DFT results

crystal & space group & functional & volume [Å³ per atom] & experimental value \\
\hline
In$_3$AsSb$_2$ & Imm2, No. 44 & DFT-PBEsol & 32.1 & - \\
rock-salt SnSe & Fm-3m & r2SCAN+rVV10 & 26.7 & volume = 27.27 Å³/atom (diffraction) \\
AlB$_2$P$_3$ & Cmc2$_1$, No. 36 & DFT (LDA) & 13.8 & - \\
In4SeS3 & Pm-3m & DFT (LDA) & 22.0 & - \\
ScSbSeTe2 & R3m & DFT (LDA) & 27.7 & - \\
In$_2$GaScAl$_2$N$_6$ & Cm, No. 8 & PET-OMAD-S (machine-learned potential) & 12.7 & - \\
YNb$_5$VSn$_6$ & Cmm2, No. 35 & PET-OMAD-S (machine-learned potential) & 20.4 & - \\
zircon-type BNbO$_4$ & - & WC & 8.9 & volume = 8.81 Å³/atom (diffraction) \\
D023 ZrAl$_3$ & - & DFT-r2SCAN & 17.2 & volume = 17.26 Å³/atom (diffraction) \\
Ag & R$\bar{3}$m, No. 166 & PW91 & 17.9 & Ag (Fm-3m): volume = 17.05 Å³/atom (293 K, diffraction) \\
Al$_2$Ga$_2$PAs$_2$Sb & P2, No. 3 & DFT-PBEsol & 23.5 & - \\
TiGe$_3$O$_8$ & Imm2, No. 44 & MACE-MPA-0 (machine-learned potential) & 11.4 & - \\
BiSb$_3$S$_4$Br$_4$ & Pm, No. 6 & PBE+D3(BJ) & 26.2 & - \\
MgO & Pm$\bar{3}$n, No. 223 & MACE-MPA-0 (machine-learned potential) & 14.9 & MgO (Fm-3m): volume = 9.31 Å³/atom (296 K, diffraction) \\
Sc$_2$GaAl$_3$N$_6$ & C2/m, No. 12 & PET-OMat-S (machine-learned potential) & 9.7 & - \\
InSbSe$_3$ & C2/m, No. 12 & MACE-MPA-0+D3(BJ) (machine-learned potential) & 25.5 & - \\